Simulation summary

Within PBE, 4H-Ge (+1.2% (0001) biaxial strain) is found to have a strain normal to the (0001) plane of -0.481 %.
Within rigid-ion Morse (force field), Mg2SiO4 (P63mc) is found to have a volume of 11.1 Å³ per atom. When Mg2SiO4 (Pnma) is measured, the volume is 10.37 Å³/atom (295 K, diffraction).
Within PBEsol, MoP2 (C2/m) (+2% uniaxial strain along [010]) is found to have a computed band gap of 0.00 eV. In experiments on unstrained MoP2 (orthorhombic Cmc21), the band gap is 0 eV (metallic, no gap).
FeCo2Mn (P4mm) was studied in SevenNet-0 (machine-learned potential), where its volume equals 10.4 Å³ per atom.
Ti3C2Ge MAX phase (uniaxial strain ∥ [1-100]: -3%) was studied in PBEsol, where its mean transverse strain equals 0.680 %.
Sb2Sr2CaCu2O8 (I4/mmm, tetragonal) was studied in r2SCAN+rVV10 (remark: doubtful), where its density of states within about 0.4 eV of the Fermi level equals 0.151 states/eV per atom.
Y10NiHg3 (P63/mmc, hexagonal) was studied in PBE, where its lattice constant a equals 9.693 Å and its lattice constant c equals 9.553 Å.
Ge2Sc2Te5 (R3m) was studied in AM05 (remark: doubtful: it includes the strain energy of another functional's geometry), where its formation energy equals -0.69 eV per atom.
Within PBE, NbMo (Pm-3m, cubic) is found to have a longitudinal speed of sound in a polycrystal of 5.907 km/s, a transverse speed of sound in a polycrystal of 2.962 km/s and an elastic Debye temperature of 385.0 K. As measured, Nb0.5Mo0.5 (alloy, bcc, Im-3m) has a Debye temperature of 380 K (calorimetric).
Within EAM (force field), PdCo2 (Immm) is found to have a volume of 12.6 Å³ per atom.
TaTi2VSi4 (Pmm2, orthorhombic) was studied in optB88-vdW, where its density of states within about 0.2 eV of the Fermi level equals 0.617 states/eV per atom.
Within PBE, SiGe (Pmma, orthorhombic) (-3% (010) biaxial strain) is found to have a lowest optical phonon at the zone centre (negative if imaginary) of 93.25 cm⁻¹.